compound & space group & system & experimental value & theory & remark & result \\
\hline
Bi$_{3}$InZr$_{5}$ & P6$_{3}$/mcm, No. 193 & - & - & r2SCAN+rVV10 & - & theoretical density 9.67 g/cm^3; energy above the convex hull of competing phases -23 meV atom⁻¹; cohesion energy 4.98 eV/atom; density of states at the Fermi energy 0.41 per eV per atom \\
Cs$_{2}$HfO$_{3}$ & Cmcm, No. 63 & (110) surface plane & - & DFT-r2SCAN & - & IP 3.2 eV \\
In7Te10 & R32 & temperature: 300, grain: 50 & - & Boltzmann equation in PET-OMAD, on a structure that the potential relaxed and DFT didn't & - & mean LTC in 50 nm grains at 300 K from Boltzmann transport calculations using a machine-learned force field 0.26 W m-1 K-1 \\
Ge$_{2}$MgTb$_{2}$ & P4/mbm, No. 127 & - & - & DFT-r2SCAN & 4f moments left out & net magnetic moment μ 0.0 μB per atom \\
O$_{3}$V$_{2}$ & C2/c, No. 15 & - & volume = 10.01 Å³/atom (diffraction) & r2SCAN+U, at 300 K with vibrations & - & vibrationally corrected r²SCAN+U equilibrium volume at 300 K 10.23 Å³ per atom \\
BaNi2Cu3 & P6/mmm & - & - & DFT-r2SCAN & - & theoretical density 7.91 g/cm^3; energy above the convex hull of competing phases 96 meV atom⁻¹; cohesion energy 3.76 eV/atom; density of states at the Fermi energy 0.36 per eV per atom \\
Bi$_{3}$Se$_{2}$Te & P$\bar{3}$m1, No. 164 & - & - & HSE06+D3 & - & enthalpy of formation -0.3 eV/atom \\
Ge3AsP2 & C2/m & - & - & DFT-HSE06 & - & computed band gap 1.1 eV \\
Zn2ScSbO6 & R3 & - & - & DFT-r2SCAN & - & lattice thermal conductivity κ$_{a}$ at 300 K from r2SCAN BTE calculations 4.72 W m-1 K-1; lattice contribution to the thermal conductivity along b at 300 K (Boltzmann transport, r2SCAN meta-GGA) 4.72 W m-1 K-1; lattice thermal conductivity along [001] at 300 K obtained by solving the BTE with r2SCAN force constants 4.57 W m-1 K-1; κ-weighted median phonon MFP (r2SCAN, BTE, 300 K) 42.6 nm; isotopically pure average lattice thermal conductivity at 300 K (r2SCAN, BTE) 4.70 W m-1 K-1; four-phonon contribution to the total scattering rate of heat-carrying phonons at 300 K (BTE, r2SCAN) 16.1 % \\
BCr$_{2}$ & I4/mcm, No. 140 & - & - & DFT-r2SCAN & - & current spin polarisation (positive for majority spin) 0.00 %; min. plasma freq. over all directions 3.48 eV; largest plasma energy ħω_p along any direction 5.31 eV; resistivity–MFP product 9.2 10⁻¹⁶ Ω m²; best-axis resistivity scaling figure of merit ρ$_{0}$ × λ 5.6 10⁻¹⁶ Ω m²; resistivity times electron mean free path along the axis where the product is largest 13.5 10⁻¹⁶ Ω m² \\
Ag$_{2}$O$_{11}$Ta$_{4}$ & R$\bar{3}$c, No. 167 & gap: own, wavelength: 589, thickness: 500 & - & DFT-r2SCAN & - & computed blueshift of the optical absorption onset from the electronic band gap 0.32 eV; computed Kane energy E$_{P}$ of the lowest direct interband transition 0.00 eV; index of refraction at 589 nm 2.31; double refraction for 589 nm light 0.107 \\
Co$_{3}$Fe$_{8}$ & C2/m, No. 12 & (310) surface plane & - & DFT-r2SCAN & - & surface energy σ 2.9 J/m² \\
Pd$_{5}$Si & C2/m, No. 12 & - & Pd5Si (monoclinic, P21): density = 10.76 g/cm³ (calculated from X-ray cell) & DFT-r2SCAN & - & theoretical density 10.65 g/cm^3; energy above the convex hull of competing phases 9 meV atom⁻¹; cohesion energy 4.60 eV/atom; density of states at the Fermi energy 0.47 per eV per atom \\
Cr$_{3}$O$_{24}$Ta$_{8}$ & P2/m, No. 10 & temperature: 300 & - & r2SCAN+U & without scattering by electrons or spins; metallic, and in good metals electrons carry most of the heat; the lattice part leaves out scattering by electrons, so may be too high & lattice thermal conductivity along the most conductive direction at 300 K (BTE, r2SCAN+U) 6.85 W m-1 K-1; directionally averaged isotopically pure lattice thermal conductivity κ$_{lat}$ at 300 K from the Boltzmann transport equation with r²SCAN+U 6.18 W m-1 K-1; BTE-calculated LTC along the a axis at 300 K using r2SCAN+U 5.62 W m-1 K-1; κ$_{lat}$,b (300 K, BTE, r²SCAN+U) 6.85 W m-1 K-1; lattice thermal conductivity along the c axis at 300 K (BTE, r2SCAN+U) 6.06 W m-1 K-1 \\
Hg$_{2}$La$_{5}$ & C2/c, No. 15 & (310) surface plane & - & DFT-r2SCAN & - & surface energy σ 0.8 J/m² \\
SrPr3Ir2Ge6 & P6/mmm & - & - & DFT-r2SCAN & - & mean atomic volume 23 Å³ per atom \\
1T-PtS$_{2}$ & - & - & - & perturbation theory for the dielectric response (r2SCAN) & - & high-frequency relative permittivity used in polaron modelling 14.92 \\
Zn2SnGeAs4 & I-4 & - & - & r2SCAN's bands fitted to HSE06's (with spin-orbit coupling) & - & band-gap energy of the bands employed, from HSE06 with spin-orbit coupling (SOC) 0.82 eV \\
Ag8Al & P-31m & - & - & DFT-r2SCAN & - & modulus of rigidity (G) 28 GPa; Young's modulus 78 GPa \\
C$_{4}$OZr$_{5}$ & R$\bar{3}$m, No. 166 & - & - & DFT-r2SCAN & - & ρ(300 K) for 8 nm × 8 nm wire (r2SCAN, SOC-corrected where applicable) 55.7 micro-ohm cm; Drude relaxation time at 300 K (r2SCAN, with any spin-orbit correction) 3.9 fs; electrical resistivity due to phonon scattering at 77 K in the Ziman approximation, using r2SCAN with any correction for spin-orbit interaction 7.49 micro-ohm cm; ħω_p (r2SCAN, incl. any SOC correction) 4.42 eV; r2SCAN phonon-limited temperature coefficient of resistivity α at 300 K with any correction for spin-orbit coupling 0.408 % per K; ρ$_{max}$/ρ$_{min}$ over crystal directions 1.99 \\
AgInS$_{5}$Zn$_{3}$ & P1, No. 1 & - & - & derived from AMSET without the carriers' screening of phonons (r2SCAN's bands fitted to HSE06's, with spin-orbit coupling), and from the phonons' Boltzmann equation (r2SCAN) & - & maximum n-type thermoelectric figure of merit at 900 K (κ$_{L}$ scaled from 300 K) 0.305 \\
wolframite InO$_{4}$Ta & - & - & - & phonons at Γ and the response to a field (r2SCAN) & - & ε$_{s}$ (AMSET input) 17.1; effective energy of the polar optical phonons 72 meV \\
In2TeSe & P-6m2 & (10-17) surface & - & DFT-r2SCAN & may be polar & surface energy σ 0.4 J/m² \\
melilite-type Be$_{2}$Er$_{2}$O$_{7}$Si & - & (100) surface plane & - & DFT-r2SCAN & - & surface energy σ 1.4 J/m² \\